Simulation summary

Formula & Space group & Case & Method & Result & observed \\
\hline
cubic VN & - & - & PET-OMAD-S (machine-learned potential) & shear modulus (Hill average) 153.9 GPa; Young's modulus (Hill average) 398.3 GPa; elastic constant C11 626.3 GPa; elastic constant C12 169.8 GPa; elastic constant C44 117.7 GPa; Poisson's ratio (Hill average) 0.294 & shear modulus = 159 GPa (isotropic average), Young's modulus = 357 GPa (NaCl type); VN (Fm-3m): C12 = 135 GPa (film, line-focus acoustic microscopy), Poisson's ratio = 0.256 (film, VRH average of measured elastic constants); VN (cubic, Fm-3m): C11 = 537 GPa (epitaxial single-crystal film on MgO(001), 2.6 um thick, SAW velocity directional variation), C44 = 138 GPa (epitaxial single-crystal film on MgO(001), 1.2 um thick, SAW velocity directional variation) \\
tetragonal ordered Cs$_{0.5}$K$_{0.5}$F & P4/mmm, no. 123 & - & mBJ & electron effective mass 0.75 electron masses & - \\
trigonal ordered WSe$_{1.5}$Te$_{0.5}$ & P3m1, no. 156 & +2% equibiaxial strain in (0001), other strain components zero & HSE06@PBE & calculated band gap 1.15 eV & - \\
spinel ZnGa2O4 & Fd-3m & - & DFT (LDA) & volume 10.2 Å³ per atom & - \\